Calculated properties

[PET-OMAD-S (machine-learned potential)] Mo6IrAu in Pm-3: bulk modulus K = 262 GPa
[DFT (PBE)] simple cubic Bi: volume per atom = 35.2 Å^3/atom [measured: Bi (R-3m): volume = 35.39 Å³/atom (diffraction)]
[DFT (PBE)] In₂NAs in P3m1: near-Fermi-level density of states (DOS, window half-width ≈ 0.2 eV) = 0.187 states/eV per atom, average band velocity magnitude at E_F = 3.935 10⁵ m/s
[DFT (PBE)] Pb₆SSe₂Te₃ in C2: minimum distance from Pb to its nearest neighbors = 2.919 angstrom, distance from lead to the furthest atom in its first coordination sphere = 3.412 angstrom
[DFT (PBE)] Ga2SbAs in P3m1: volume per atom = 27.2 Å^3/atom
[GW (G0W0@PBE)] wurtzite CuCl in P63mc: theoretical minimum direct energy gap = 1.282 eV [measured: CuCl (zincblende, F-43m): band gap = 3.4 eV]
[optB88-vdW] InGaNAs in P3m1 (remark: doubtful: the gap is so narrow that the bands may be crossed or inverted): theoretical minimum direct energy gap = 0.171 eV
[DFT (PBE)] rock-salt ScN in Fm3̄m, biaxial ε_∥ = +3%, (001) plane (remark: without LO-TO splitting): maximum zone-center phonon frequency (no LO-TO splitting) = 336 1/cm [measured: ScN (Fm-3m): highest zone-centre phonon = 340.7 cm⁻¹ (film, spectroscopic ellipsometry)]
[DFT (PBE)] Mg₂Pb in Fm3̄m, biaxial ε_∥ = -1.5%, (001) plane: density = 5.234 g/cc, mean NN distance = 2.977 angstrom, minimum distance from Pb to its nearest neighbors = 2.977 angstrom, distance from lead to the furthest atom in its first coordination sphere = 2.977 angstrom, lattice strain Δd/d_0 of the (001) planes = 1.221 % [measured: unstrained Mg2Pb (antifluorite, Fm-3m): density = 5.1 g/cm³]
[DFT (r2SCAN)] K₂NF in P6̄m2, at 5 GPa: near-Fermi-level density of states (DOS, window half-width ≈ 0.2 eV) = 0.641 states/eV per atom
[DFT (r2SCAN)] zinc-blende CdSe in F4̄3m: melting point = 1400 K [measured: CdSe (P63mc): melting point = 1300 °C (approximate)]
[HSE06@PBE] In5GaSe6, sheet: theoretical bandgap energy = 2.43 eV
[DFT (PBE)] Hf3ZrS4Se4 in P3m1, +2.4% biaxial strain in the (0001) plane, other dimensions held: theoretical minimum direct energy gap = 0.836 eV
[DFT (PBEsol)] ZrOS in P2₁3: theoretical bandgap energy = 2.36 eV
[PET-OMat-S (machine-learned potential)] Ge₂BiSbTeSe₄ in Cm, biaxial ε_∥ = -3.6%, (100) plane: strain energy per atom = 18.15 meV atom⁻¹, mean in-plane stress σ_∥ (positive = tensile) = -2.947 GPa
[DFT (PBEsol)] rutile NbO₂ in P4₂/mnm: near-Fermi-level density of states (DOS, window half-width ≈ 0.2 eV) = 0.493 states/eV per atom
[r2SCAN+D3(BJ)] SrCa₂F₆ in I4/mmm: VRH shear modulus G = 40.73 GPa, aggregate Young's modulus Y (VRH) = 105.5 GPa, elastic constant C11 = 135.9 GPa, elastic constant C12 = 68.51 GPa, elastic constant C13 = 50.76 GPa
[DFT (PBEsol)] HfZr₃O₈ in P4̄2m, biaxial ε_∥ = -3%, (110) plane: low-frequency dielectric constant = 35.6
[SevenNet-l3i5 (machine-learned potential)] Ti₄NbN₅ in C2/m: bulk modulus K = 308 GPa
[DFT (LDA)] B1 CdTe: bulk modulus K = 61 GPa [measured: bulk modulus = 68.7 GPa (6-coordinate, high-pressure phase)]
[optB88-vdW] rock-salt ZrN in Fm3̄m, uniaxial strain ε = +0.75% along [001]: volume per atom = 12.3 Å^3/atom [measured: unstrained ZrN (Fm-3m): volume = 11.99 Å³/atom (diffraction)]
[GW (G0W0@PBE)] CuAu-I AlInAs₂, uniaxial strain ε = +1.6% along [110]: theoretical minimum direct energy gap = 1.118 eV
[DFT (PBE)] β-quartz GeO₂: volume per atom = 16.9 Å^3/atom [measured: GeO2 (P42/mnm): volume = 9.20 Å³/atom (diffraction)]
[SevenNet-0+D3(BJ) (machine-learned potential)] β-NaFeO2-type MgSiN₂: formation energy = -1.35 eV/atom